PBEsol+DMFT run on Hf3VN (space group Pm-3m), lattice fixed to that of Hf3TiN finished: largest lasting moment of a d shell in the paramagnet = 1.277 μB, largest instantaneous moment of a d shell = 2.314 μB, mass enhancement of the quasiparticles = 1.832
DFT (PBEsol) run on NaBC (space group P6_3/mmc), under biaxial strain of +3% in the (0001) plane (remark: doubtful) finished: mean electronic relative permittivity = 9.049, long-wavelength refractive index (mean over directions) = 3.008
r2SCAN meta-GGA run on HfTiCSb (space group P6_3mc) finished: formation energy = -0.82 eV/atom
PET-OMAD-S (machine-learned potential) run on GaAl4As3Bi2 (space group R3m) finished: formation energy = -0.16 eV/atom
HSE06 hybrid DFT run on Mg2HgZn2O5 (space group R3m), pressurized to 3 GPa finished: calculated band gap = 1.27 eV
HSE06 hybrid DFT run on K2NiF4-type distrontium titanate, +1.2% [110]/[001] shear strain finished: calculated band gap = 3.50 eV [measured: unstrained Sr2TiO4 (Ruddlesden-Popper n=1 layered perovskite, tetragonal, I4/mmm): band gap = 3.33 eV (powder, UV-Vis diffuse reflectance)]
SG4 run on BaSrTaNbO7 (space group P1) finished: electron effective mass = 1.98 m_e
DD-PBE0 run on AlFBrI (space group R3m), on the lattice of ScFBrI finished: calculated smallest direct gap = 2.726 eV
r2SCAN meta-GGA run on BaSrCa2O2S2 (space group P3m1), lattice fixed to that of BaSrCd2O2S2 finished: mean distance to the nearest neighbour = 2.341 Å, mean distance from the Ca site to its first shell of neighbours = 2.101 Å
SevenNet-l3i5 (machine-learned potential) run on Cu2TlAlSe2S2 (space group P1) finished: bulk modulus = 63 GPa
DFT (PBEsol) run on Sn2S (space group P6_3/mmc) finished: volume = 23.6 Å³/atom
rMS-RPBEl run on Co2Si (space group P-62m) finished: volume = 11.1 Å³/atom [measured: Co2Si (Pnma): volume = 10.89 Å³/atom (diffraction)]
DFT-LDA run on Sn5C4Ge (space group I-4) (remark: doubtful) finished: electron effective mass = 0.27 m_e
r²SCAN+D3(BJ) run on AlClBrI (space group P2_1/m) finished: lowest optical phonon at the zone centre (negative if imaginary) = 16.70 cm⁻¹
HSE06 hybrid DFT run on PbSi3C3Sn (space group Pm), under biaxial strain of +2% in the (001) plane finished: density of states within about 0.2 eV of the Fermi level = 0.232 states/eV per atom, energy relative to the unstrained cell = 9.412 meV/atom, mean in-plane stress, positive in tension = 4.809 GPa
r²SCAN+SOC run on Ti2IrN (space group R-3m) finished: density of states within about 0.2 eV of the Fermi level = 0.680 states/eV per atom, mean Fermi velocity = 3.855 10⁵ m/s